Calculated properties

cristobalite-type BO4P (I-4) (gap: HSE06) was studied in the Bethe-Salpeter equation (on r2SCAN's bands), where its BSE binding energy of the lowest singlet exciton equals 1.386 eV, its first bright exciton energy above S1 equals 676 meV and its singlet–triplet energy gap ΔEST equals 457.4 meV. BaO3Th (I4/mcm) was studied in r²SCAN, where its E_f equals -3.60 eV atom⁻¹. HNaO (Amm2) was studied in r2SCAN+D3, where its E_f equals -1.45 eV atom⁻¹. Experiment gives HNaO (α, Cmcm) a formation enthalpy of -426.6 kJ/mol (298 K). TmNi4In (F-43m) was studied in r²SCAN, where its E_f equals -0.40 eV atom⁻¹. CsTl3Br4 (R-3m) was studied in r2SCAN+rVV10, where its ρ_calc equals 6.73 g cm⁻³, its energy above the convex hull of competing phases equals 11 meV/atom and its atomisation energy per atom equals 2.94 eV atom⁻¹. CdIr3S5Sb3 (R3) was studied in HSE06, where its theoretical band gap equals 0.00 eV. Within r²SCAN, Mg2BN2Br (C2/c) is found to have a mean atomic volume of 15.4 Å³ per atom. Co3Y2 (Cmce) was studied in PBE, where its theoretical band gap equals 0.00 eV. Within PBE, PrRu2Be3 (P6/mmm) (remark: 4f moments left out) is found to have a net spin moment of 0.00 μB per atom. Within HSE06, NiO2 (Cmce) is found to have a theoretical band gap of 2.46 eV. UZrTe8 (P4/mcc) was studied in r²SCAN (remark: the magnetic order is undecided), where its maximum local magnetic moment equals 2.03 μB, its net magnetization equals 0.07 T, its absolute value of the spin polarization at EF equals 72 % and its energy change from FM to the most stable non-FM ordering equals 0.0 meV per magnetic atom. CsF6PdTl (F-43m) was studied in HSE06, where its net spin moment equals 0.00 μB per atom. Ni3Si2Yb (P6/mmm) was studied in PBE, where its E_f equals -0.64 eV atom⁻¹. Within r²SCAN, LaCu4Al2 (I4/mmm) is found to have a ρ_calc of 6.76 g cm⁻³, an atomisation energy per atom of 4.13 eV atom⁻¹ and a N(EF) of 0.40 per eV per atom. F6KRb2Tl (Fm-3m) was studied in r2SCAN0, where its E_f equals -2.67 eV atom⁻¹. TlCr5Se8 (C2/m) was studied in r²SCAN, where its stabilization energy of the most stable spin configuration found, collinear or not, relative to the trial's own configuration equals 0.0 meV per magnetic atom, its stabilisation energy of non-collinear magnetic order at fixed crystal structure equals 0.0 meV per magnetic atom, its noncollinear (NCL) energy gain ΔE vs. the lowest collinear (CL) state equals 0.0 meV per magnetic atom, its noncoplanar energy gain ΔE vs. the lowest collinear or coplanar spin arrangement equals 0.0 meV per magnetic atom, its EFM − E_min (minimum over collinear and non-collinear orders) equals 0.0 meV per magnetic atom and its magnetization allowing for noncollinear spins equals 0.57 T. Within an optimally tuned hybrid with spin-orbit coupling, antifluorite ORb2 is found to have a theoretical band gap of 3.57 eV. Within r²SCAN, AgF4Y (I4/mcm) is found to have an E_f of -3.35 eV atom⁻¹. Within r²SCAN, BeMgN4Si2 (P21) is found to have a ρ_calc of 3.19 g cm⁻³, an energy above the convex hull of competing phases of 50 meV/atom and an atomisation energy per atom of 5.58 eV atom⁻¹. CI2Lu2 (P-3m1) was studied in r²SCAN, where its r2SCAN electronic dielectric constant equals 7.80. Hf5Zr4C (P63/mmc) (no spin) was studied in r²SCAN, where its E_f equals -0.17 eV atom⁻¹. RbGdTe4 (P4/nbm) was studied in r2SCAN+rVV10, where its E_f equals -1.11 eV atom⁻¹. Li2NiO8W2 (P-1) was studied in r²SCAN, where its net spin moment equals 0.00 μB per atom. Within the Hubbard-I limit (on PBEsol, with multiplets scaled to measurement), Bi3Sm5Zn (P63/mcm) is found to have an energy of the unoccupied 4f level above the Fermi level of 0.55 eV and a lanthanide valence in the Hubbard-I approximation of 3.